Calculated properties

We ran r²SCAN+rVV10 on Cu₂Al in I4/mmm, no. 139 and found that its density of states within about 0.2 eV of the Fermi level is 0.224 states/eV per atom and its mean Fermi velocity is 10.74 10⁵ m/s. When KIrTe₂ in P3̄m1, no. 164 is calculated with GGA-PBEsol, the shear modulus (Hill average) is 28.54 GPa, the Young's modulus (Hill average) is 71.89 GPa, the elastic constant C11 is 114.6 GPa, the elastic constant C12 is 38.07 GPa and the elastic constant C13 is 27.67 GPa. We ran r²SCAN on AgMg₃Zn₂ in Amm2, no. 38 and found that its lattice constant a is 4.672 Å, its lattice constant b is 8.744 Å, its lattice constant c is 5.180 Å, its density is 4.889 g/cm³ and its mean distance to the nearest neighbour is 2.820 Å. We ran DD-RSH-CAM on LiHg₂AlSe₄ in I4̄, no. 82 and found that its calculated band gap is 2.17 eV. We ran r²SCAN on anti-ReO3 cuprous nitride (+3% axial strain along [111] at fixed cross-section) (remark: without LO-TO splitting) and found that its highest zone-center phonon frequency is 640 cm⁻¹. When Cu3N (cubic anti-ReO3, Pm-3m) is measured, the highest zone-centre phonon is 629.1 cm⁻¹ (film, FTIR reflectivity and transmissivity). When Ba3Sr3Te2Se4 in C2 is calculated with GGA-PBEsol, the transverse speed of sound in a polycrystal is 2.146 km/s and the elastic Debye temperature is 217.6 K. When Ba₄Zn in I4/m, no. 87 is calculated with r²SCAN, the lowest optical phonon at the zone centre (negative if imaginary) is 39.74 cm⁻¹. We ran HSE06 on BiAlO₂S in P4mm, no. 99 and found that its calculated smallest direct gap is 3.997 eV and its hole mass (harmonic mean over directions) is 0.547 m_e.